Relaxed structures from a DFT study of Pd on Pb's site in PbSe (Fm-3m)

They can include metastable forms and reference structures, such as a clean host or a free molecule. Learned potentials proposed many of the starting structures, and made any amorphous part.

A periodic cell (Pb26PdSe27, charge +1, net moment 1 μB), relaxed in DD-RSH-CAM:
54
Lattice="9.2109 0 -9.2109 0 9.2109 -9.2109 9.2109 9.2109 0" pbc="T T T"
Pb 12.316 12.284 -18.357
Pb 15.422 15.392 -18.387
Se 9.241 9.205 -15.886
Pb 6.221 9.22 -15.376
Se 12.257 12.281 -15.369
Se 15.352 15.358 -15.417
Pb 9.282 6.187 -15.313
Pb 12.332 9.231 -15.302
Pb 9.288 12.277 -15.343
Pb 15.409 12.3 -15.309
Pb 12.36 15.369 -15.288
Se 9.164 6.157 -12.281
Se 6.105 9.199 -12.321
Se 12.208 9.203 -12.265
Pb 15.363 9.222 -12.271
Se 9.168 12.238 -12.291
Se 15.309 12.257 -12.329
Se 12.216 15.358 -12.283
Pb 9.255 3.069 -12.16
Pb 6.187 6.15 -12.24
Pb 12.331 6.144 -12.223
Pb 3.107 9.222 -12.223
Pb 9.238 9.247 -12.21
Pb 6.185 12.291 -12.239
Pb 12.339 12.304 -12.226
Pb 9.255 15.385 -12.185
Se 6.135 6.139 -9.26
Se 15.381 9.204 -9.253
Se 6.123 12.257 -9.256
Se 9.189 2.488 -9.235
Pb 6.245 3.045 -9.177
Se 12.208 6.16 -9.222
Se 2.926 9.211 -9.204
Pb 6.038 9.235 -9.211
Pb 12.398 9.238 -9.164
Se 9.17 9.284 -9.194
Se 12.218 12.269 -9.223
Se 9.178 15.84 -9.238
Pd 9.231 18.395 -9.245
Pb 3.127 6.179 -9.148
Pb 9.268 6.343 -9.141
Pb 9.277 12.355 -9.145
Se 6.141 3.042 -6.203
Se 3.042 6.15 -6.16
Se 9.194 6.177 -6.197
Se 6.15 9.201 -6.205
Se 12.241 9.214 -6.169
Se 9.198 12.259 -6.195
Pb 3.15 3.089 -6.078
Pb 6.198 6.144 -6.099
Pb 9.255 9.243 -6.025
Se 3.008 3.046 -3.077
Se 6.096 6.139 -3.119
Se 9.16 9.198 -2.668

A periodic cell (Pb26PdSe27), relaxed in DD-RSH-CAM:
54
Lattice="9.2109 0 -9.2109 0 9.2109 -9.2109 9.2109 9.2109 0" pbc="T T T"
Se 9.228 9.212 -15.879
Pb 6.163 9.213 -15.366
Se 12.291 12.27 -15.351
Se 15.356 15.371 -15.371
Pb 6.154 6.135 -12.274
Pb 12.276 6.128 -12.272
Se 9.199 6.153 -12.314
Pb 3.065 9.213 -12.271
Se 6.131 9.21 -12.289
Pb 6.157 12.291 -12.271
Se 9.203 12.268 -12.308
Pb 12.276 12.297 -12.27
Se 15.34 12.267 -12.297
Se 12.268 15.371 -12.285
Pb 9.216 3.075 -12.209
Pb 9.239 9.212 -12.243
Se 12.23 9.21 -12.25
Pb 9.215 15.349 -12.214
Pb 6.221 3.074 -9.213
Pb 12.221 3.072 -9.208
Se 9.213 3.221 -9.215
Pb 9.214 6.087 -9.215
Se 6.114 6.154 -9.229
Se 12.297 6.151 -9.216
Se 2.566 9.212 -9.207
Pb 6.17 9.212 -9.189
Se 9.216 9.211 -9.211
Pb 12.262 9.213 -9.232
Se 15.862 9.209 -9.232
Se 6.12 12.268 -9.225
Pb 9.222 12.335 -9.206
Se 12.3 12.268 -9.212
Se 9.206 15.197 -9.222
Pb 6.217 15.35 -9.214
Pb 12.212 15.351 -9.21
Se 6.149 3.05 -6.156
Pb 9.223 3.071 -6.207
Pb 6.16 6.128 -6.152
Pb 12.28 6.133 -6.151
Pb 3.035 9.212 -6.184
Se 6.185 9.21 -6.192
Pb 9.194 9.213 -6.16
Se 12.283 9.211 -6.154
Pb 6.161 12.297 -6.151
Pb 9.221 15.352 -6.218
Pb 3.07 3.079 -6.15
Se 3.075 6.154 -6.144
Se 9.214 6.151 -6.129
Se 9.218 12.269 -6.125
Se 3.061 3.05 -3.071
Se 6.126 6.152 -3.09
Pb 6.189 9.213 -3.028
Se 9.194 9.209 -2.574
Pd 9.213 9.21 -0.012

A periodic cell (Pb26PdSe27, charge -1, net moment 1 μB), relaxed in DD-RSH-CAM:
54
Lattice="9.2109 0 -9.2109 0 9.2109 -9.2109 9.2109 9.2109 0" pbc="T T T"
Pb 12.206 9.21 -15.375
Pb 15.373 18.397 -15.392
Pb 9.168 12.198 -15.345
Se 12.325 12.285 -15.281
Se 15.381 15.328 -15.279
Se 9.223 9.167 -15.237
Pb 12.236 6.152 -12.31
Pb 9.179 9.164 -12.299
Se 12.342 9.216 -12.293
Pb 15.349 9.19 -12.251
Pb 12.242 12.26 -12.284
Pb 9.156 15.29 -12.268
Pb 15.309 15.343 -12.288
Se 9.258 6.05 -12.206
Se 6.149 9.195 -12.237
Se 9.275 12.212 -12.186
Se 15.412 12.27 -12.201
Se 12.329 15.35 -12.228
Pb 12.249 3.104 -9.236
Pb 9.149 6.158 -9.231
Se 12.318 6.163 -9.156
Pb 15.334 6.181 -9.229
Pb 6.127 9.209 -9.224
Pb 12.319 9.229 -9.194
Se 15.28 9.21 -9.169
Se 2.884 9.281 -9.21
Pb 15.343 12.247 -9.214
Pb 9.175 12.309 -9.211
Se 12.342 12.334 -9.151
Pb 12.146 15.399 -9.238
Se 6.157 6.117 -9.135
Se 9.119 9.136 -9.141
Se 6.177 12.288 -9.126
Se 9.216 15.229 -9.147
Se 9.284 3.085 -9.03
Pb 6.092 6.138 -6.169
Pb 12.211 6.142 -6.173
Pb 9.201 9.172 -6.171
Pb 6.099 12.241 -6.154
Pb 12.236 12.273 -6.18
Pb 9.157 15.358 -6.205
Se 6.173 3.059 -6.062
Se 3.106 6.138 -6.085
Se 9.238 6.078 -6.067
Se 6.138 9.192 -6.073
Se 12.313 9.213 -6.116
Se 9.251 12.267 -6.051
Pb 6.101 3.046 -3.089
Se 9.24 9.032 -3.107
Pb 12.251 9.216 -3.058
Pb 9.176 12.26 -3.092
Se 3.138 3.097 -3.034
Se 6.172 6.116 -2.994
Pd 0.544 0.834 -0.856

A periodic cell (Pb26PdSe27, charge -2), relaxed in DD-RSH-CAM:
54
Lattice="9.2109 0 -9.2109 0 9.2109 -9.2109 9.2109 9.2109 0" pbc="T T T"
Pb 12.186 9.197 -15.36
Pb 18.342 15.363 -15.419
Se 12.295 12.289 -15.299
Se 15.363 15.33 -15.275
Se 9.204 9.194 -15.225
Pb 12.209 6.152 -12.303
Pb 9.166 9.188 -12.29
Se 12.337 9.223 -12.275
Pb 12.22 12.262 -12.303
Pb 15.298 15.365 -12.295
Se 9.252 6.119 -12.21
Se 6.175 9.216 -12.241
Pb 15.333 9.209 -12.244
Se 9.256 12.304 -12.225
Se 15.393 12.3 -12.217
Se 12.322 15.352 -12.229
Pb 9.152 6.115 -9.239
Se 12.32 6.117 -9.159
Pb 15.323 6.164 -9.238
Pb 6.176 9.192 -9.237
Pb 12.303 9.177 -9.186
Se 15.291 9.189 -9.156
Pb 15.327 12.202 -9.234
Pb 9.159 12.3 -9.212
Se 12.325 12.29 -9.165
Pb 12.158 15.337 -9.247
Se 9.196 3.074 -9.123
Se 6.171 6.102 -9.141
Se 3.161 9.149 -9.111
Se 9.194 9.156 -9.107
Se 6.184 12.292 -9.145
Se 9.226 15.25 -9.138
Pb 9.142 2.995 -6.179
Pb 6.079 6.144 -6.183
Pb 12.192 6.135 -6.192
Pb 15.337 9.185 -6.191
Pb 6.08 12.233 -6.182
Pb 12.204 12.25 -6.19
Se 6.15 3.081 -6.07
Se 3.093 6.13 -6.084
Se 9.229 6.103 -6.051
Se 6.122 9.203 -6.054
Pb 9.198 9.193 -6.137
Se 12.303 9.207 -6.109
Se 9.225 12.3 -6.073
Pb 6.11 3.045 -3.089
Se 3.144 3.113 -3.057
Se 9.165 9.189 -3.056
Se 6.178 6.132 -3.001
Pb 9.151 6.152 -3.042
Pb 12.14 9.234 -2.956
Pb 9.171 12.195 -3.025
Pd 1.003 0.846 -0.875
Pb 2.937 2.962 -0.061

A periodic cell (Pb26PdSe27, net moment 2 μB), relaxed in DD-RSH-CAM:
54
Lattice="9.2109 0 -9.2109 0 9.2109 -9.2109 9.2109 9.2109 0" pbc="T T T"
Pb 12.257 12.271 -18.399
Se 9.237 9.212 -15.603
Pb 6.197 9.212 -15.388
Pb 9.241 12.27 -15.385
Se 12.279 12.278 -15.357
Se 15.359 15.356 -15.384
Pb 12.303 15.364 -15.341
Pb 6.154 6.141 -12.275
Pb 12.281 6.147 -12.259
Se 9.185 6.154 -12.282
Se 6.123 9.204 -12.299
Pb 9.203 9.213 -12.338
Se 12.251 9.21 -12.279
Pb 6.162 12.274 -12.27
Se 9.189 12.26 -12.284
Pb 12.285 12.282 -12.254
Se 15.326 12.269 -12.31
Se 12.254 15.358 -12.282
Pb 9.217 3.054 -12.216
Pb 3.042 9.211 -12.233
Pb 9.218 15.363 -12.225
Se 15.557 9.205 -9.251
Se 9.206 2.696 -9.223
Pb 6.214 3.056 -9.21
Pb 3.041 6.163 -9.192
Se 6.148 6.155 -9.244
Pb 9.226 6.181 -9.202
Se 12.245 6.159 -9.216
Se 2.83 9.213 -9.199
Pb 6.083 9.212 -9.222
Se 9.202 9.213 -9.226
Pb 12.369 9.215 -9.193
Se 6.145 12.258 -9.241
Pb 9.23 12.264 -9.199
Se 12.246 12.263 -9.214
Pb 6.204 15.361 -9.211
Se 9.2 15.715 -9.229
Se 6.146 3.061 -6.174
Pb 0.027 6.164 -6.18
Se 9.214 6.158 -6.182
Se 6.151 9.209 -6.174
Se 12.271 9.215 -6.152
Se 9.217 12.265 -6.181
Pb 3.095 3.073 -6.128
Se 3.066 6.147 -6.147
Pb 6.171 6.15 -6.15
Pb 3.098 9.216 -6.128
Pb 9.231 9.216 -6.069
Pb 6.177 12.277 -6.145
Se 3.042 3.059 -3.072
Se 6.117 6.142 -3.098
Pb 6.141 9.211 -3.085
Se 9.181 9.205 -2.862
Pd 9.213 9.208 -0.008

A periodic cell (Pb26PdSe27, charge -1, net moment 1 μB), relaxed in HSE06:
54
Lattice="9.2109 0 -9.2109 0 9.2109 -9.2109 9.2109 9.2109 0" pbc="T T T"
Pb 12.268 12.262 -18.394
Pb 6.255 9.219 -15.394
Se 12.268 12.244 -15.36
Se 15.329 15.315 -15.359
Pb 9.24 12.221 -15.312
Pb 12.313 15.352 -15.327
Se 9.206 9.16 -15.243
Se 9.175 6.033 -12.273
Se 6.112 9.175 -12.269
Pb 9.197 9.167 -12.329
Se 12.273 9.16 -12.29
Pb 15.35 9.215 -12.27
Se 15.295 12.272 -12.302
Se 12.254 15.291 -12.289
Pb 6.16 6.146 -12.244
Pb 12.312 6.139 -12.23
Pb 3.044 9.204 -12.232
Se 9.164 12.177 -12.234
Pb 6.162 12.263 -12.235
Pb 12.294 12.262 -12.237
Pb 9.24 15.269 -12.187
Pd 17.861 10.113 -10.185
Pb 6.173 3.084 -9.176
Se 6.114 6.136 -9.207
Se 12.291 6.094 -9.216
Pb 3.078 6.177 -9.177
Pb 9.255 6.168 -9.177
Se 9.335 9.135 -9.171
Se 3.157 9.195 -9.211
Pb 6.068 9.23 -9.214
Pb 12.282 9.223 -9.19
Se 15.618 9.248 -9.229
Se 6.098 12.314 -9.207
Pb 9.222 12.327 -9.154
Se 12.267 12.262 -9.215
Se 9.21 15.222 -9.187
Pb 6.266 15.399 -9.18
Se 9.174 3.062 -9.07
Pb 3.054 9.208 -6.183
Pb 9.24 9.189 -6.178
Se 6.117 3.048 -6.133
Pb 3.099 3.062 -6.113
Se 3.052 6.098 -6.148
Se 9.195 6.083 -6.118
Pb 0.039 6.171 -6.136
Pb 6.196 6.153 -6.106
Se 6.112 9.18 -6.109
Se 12.274 9.172 -6.123
Se 9.189 12.242 -6.103
Pb 6.161 12.275 -6.114
Se 3.017 3.02 -3.074
Se 6.101 6.091 -3.063
Se 9.187 8.986 -3.12
Pb 9.211 12.246 -3.042
